First-principles data

Within HSE06, ScAlRhTa3O6F12 (space group P-1) is found to have a calculated minimum direct band gap of 2.87 eV and a calculated band gap including spin-orbit coupling of 2.84 eV.
Within HSE06, Cs3InSb2 (cesium indium antimonide) (space group #62) is found to have a calculated minimum direct band gap of 1.42 eV.
Within HSE06, BeSi5C4N2 (space group #115) is found to have a calculated minimum direct band gap of 2.65 eV.
Ni7O8 (nickel oxide) (space group #225) was studied in r²SCAN, where its calculated minimum direct band gap equals 1.11 eV.
Within HSE06, RbTlIn2Se4 (rubidium thallium indium selenide) (space group #97) is found to have a calculated minimum direct band gap of 3.04 eV.
NaPbMgInSe4 (space group #74) was studied in r²SCANh, where its calculated minimum direct band gap equals 1.25 eV, its mass density equals 5.86 g/cm³ and its signed distance to the hull of all other phases (positive above) equals 49 meV per atom.
Within r²SCAN+rVV10, InGe2S (space group P-3m1) is found to have a calculated minimum direct band gap of 0.52 eV.
Within HSE06, Cs2InAlO4 (space group I-4) is found to have a calculated minimum direct band gap of 4.54 eV, a calculated band gap including spin-orbit coupling of 4.52 eV, a mass density of 5.16 g/cm³ and a signed distance to the hull of all other phases (positive above) of 24 meV per atom.
Within HSE06, BiSbC3H6Te2Cl2 (space group #6) is found to have a calculated minimum direct band gap of 1.53 eV.
Hg3TeI4 (space group #9) was studied in HSE06, where its calculated minimum direct band gap equals 2.45 eV and its calculated band gap including spin-orbit coupling equals 2.17 eV.
Within HSEsol, NaN3H (space group #1) is found to have a calculated minimum direct band gap of 4.52 eV, a mass density of 1.74 g/cm³ and a signed distance to the hull of all other phases (positive above) of 41 meV per atom.
Within HSE06, Y2W3O12 (space group P-1) is found to have a calculated minimum direct band gap of 5.25 eV and a calculated band gap including spin-orbit coupling of 5.24 eV.
BaPt2S3 (space group P41212) was studied in HSE06, where its calculated minimum direct band gap equals 2.28 eV.
Within HSE06, ThMgSbN (space group #129) is found to have a calculated minimum direct band gap of 1.43 eV.
Within HSE06, TmAuTe2 (thulium gold telluride) (space group #164) (remark: 4f levels left out) is found to have a calculated minimum direct band gap of 1.26 eV and a calculated band gap including spin-orbit coupling of 0.30 eV.
Cs3LiHfO4 (cesium lithium hafnium oxide) (space group #11) was studied in HSE06, where its calculated minimum direct band gap equals 3.32 eV, its calculated band gap including spin-orbit coupling equals 3.29 eV, its mass density equals 4.55 g/cm³ and its signed distance to the hull of all other phases (positive above) equals 34 meV per atom.
Within HSE06, HgGe2Si2O7 (space group #2) is found to have a calculated minimum direct band gap of 4.48 eV, a calculated band gap including spin-orbit coupling of 4.30 eV, a mass density of 4.08 g/cm³ and a signed distance to the hull of all other phases (positive above) of 63 meV per atom.
ZnBeS2 (zinc beryllium sulfide) (space group #160) was studied in HSE06, where its calculated minimum direct band gap equals 4.49 eV.
Within HSE06, Li2TaNbO4 (space group P-6m2) is found to have a calculated minimum direct band gap of 2.24 eV.
Within HSE06, AgCuPa2N4 (silver copper protactinium nitride) (space group #187) is found to have a calculated minimum direct band gap of 2.82 eV and a mass density of 8.72 g/cm³.
ilmenite-type ZnSnO3 (space group R-3) was studied in HSE06, where its calculated minimum direct band gap equals 3.50 eV, its mass density equals 6.75 g/cm³ and its signed distance to the hull of all other phases (positive above) equals 60 meV per atom. As measured, it has an optical gap of 3.7 eV (at an unstated temperature, by optical absorption).
NaRhGeO4 (space group #11) was studied in HSE06, where its calculated minimum direct band gap equals 3.68 eV.
Within r²SCAN+rVV10, KAgAl2S4 (space group Pbca) is found to have a calculated minimum direct band gap of 2.89 eV.
Within HSE06, Ta9Ir8AuGa2Si7 (space group #119) is found to have a calculated minimum direct band gap of 1.50 eV.